Computed values

Task: estimate the GGA-PBEsol result for CdAl4P4S [R3m].
Answer: low-frequency dielectric constant 10.4

Task: estimate the GGA-PBEsol result for Cd3 Pb1 Se1 Te3 [No. 160] (remark: without LO-TO splitting).
Answer: highest phonon wavenumber at q = 0 (without LO–TO splitting) 155 cm-1

Q: What does PET-OMat-S (machine-learned potential) give for Al1 Cr1 Mn1 [No. 129]?
A: The cell volume per atom is 12.0 Å^3/atom.

Q: What does HISS give for Ir2Te [P63/mmc]?
A: The frequency of the lowest Γ-point optical mode (negative values denote imaginary frequencies) is 47.32 cm-1.

Q: What does r2SCAN+D4 give for Be1 Mg1 Te4 Zn2 [No. 160] (biaxially strained by -2.4% in the (101̄0) plane)?
A: The cell volume per atom is 27.2 Å^3/atom.

Task: estimate the GGA-PBEsol result for hexagonal GaN (remark: without LO-TO splitting).
Answer: highest phonon wavenumber at q = 0 (without LO–TO splitting) 680 cm-1
In the lab, it shows a highest zone-centre phonon of 692 cm⁻¹ (300 K, inelastic x-ray scattering).

Q: What does r2SCAN meta-GGA give for Al1 N4 Sc1 Y2 [No. 10]?
A: The E_f is -1.74 eV atom⁻¹.

Task: estimate the HSE06 hybrid DFT result for Li5Br4F [R-3m].
Answer: E_f -1.87 eV atom⁻¹

Task: estimate the r2SCAN meta-GGA result for As1 N1 Sc2 [No. 123].
Answer: N(E) within ~0.4 eV of EF 0.072 states/eV per atom

Q: What does r2SCAN meta-GGA give for Cu4 S3 Se5 Si2 Zn2 [No. 1] (+4.5% shear deformation between [001] and [100])?
A: The total energy per atom referenced to zero strain is 3.625 meV per atom and the τ_shear is 1.296 GPa.

Task: estimate the PET-OMAD-S+D3(BJ) (machine-learned potential) result for H2 Mg2 O3 [No. 164] (uniaxial [112̄0] strain of -2%).
Answer: frequency of the lowest Γ-point optical mode (negative values denote imaginary frequencies) 59.11 cm-1

Q: What does GGA-PBEsol give for In2 Mg6 Ru1 [No. 189]?
A: The N(E) within ~0.2 eV of EF is 0.538 states/eV per atom, the GH is 22.92 GPa, the Young's modulus E in the Hill approximation is 59.44 GPa, the elastic tensor component C11 is 90.54 GPa, the elastic tensor component C12 is 32.07 GPa and the elastic tensor component C13 is 34.48 GPa.

Task: estimate the HSE06 hybrid DFT result for Ga4 In1 P2 Sb3 [No. 160].
Answer: E_f -0.27 eV atom⁻¹

Task: estimate the SevenNet-0 (machine-learned potential) result for Ge2N2O [Cmc21].
Answer: E_f -0.59 eV atom⁻¹

Task: estimate the GGA-PBEsol result for Zr2Sn [I4/mmm].
Answer: bulk modulus 111 GPa

Task: estimate the SevenNet-0 (machine-learned potential) result for Lu2 P2 Pd1 Pt1 [No. 8].
Answer: cell volume per atom 18.3 Å^3/atom

Q: What does r2SCAN meta-GGA give for Hf1 Mo1 S2 Te2 [No. 187] (remark: doubtful: it includes the strain energy of another functional's geometry)?
A: The E_f is -0.95 eV atom⁻¹.

Task: estimate the mBJ result for Cl6 Na2 Pb1 Sr1 [No. 146].
Answer: calculated Eg 5.63 eV

Task: estimate the PET-OMat-S (machine-learned potential) result for Ca1 Pd1 Ru1 Si2 [No. 22].
Answer: maximum zone-centre vibrational frequency of the computational cell 395.7 cm-1

Q: What does HSE06 hybrid DFT give for Al1 Co2 Ni1 [No. 123] (12 GPa)?
A: The cell volume per atom is 10.9 Å^3/atom.

Q: What does r2SCAN meta-GGA give for NbRh2Al3 [P4/mmm] (+1% biaxial strain in the (001) plane)?
A: The out-of-plane strain ε⊥ for the (001) orientation is -1.067 %.

Q: What does DFT-LDA give for Cd2 Pb1 S2 Te1 [No. 119] (remark: without LO-TO splitting)?
A: The highest phonon wavenumber at q = 0 (without LO–TO splitting) is 253 cm-1.

Q: What does r2SCAN meta-GGA give for Hf3 Sn8 Ti1 [No. 89]?
A: The cell volume per atom is 25.2 Å^3/atom.

Q: What does PET-MAD-S 1.6 (machine-learned potential) give for Al1 Cu2 Sc1 Se4 [No. 121] (biaxially strained by +1.5% in the (001) plane)?
A: The total energy per atom referenced to zero strain is 1.919 meV per atom and the average in-plane stress (tensile positive) is 0.891 GPa.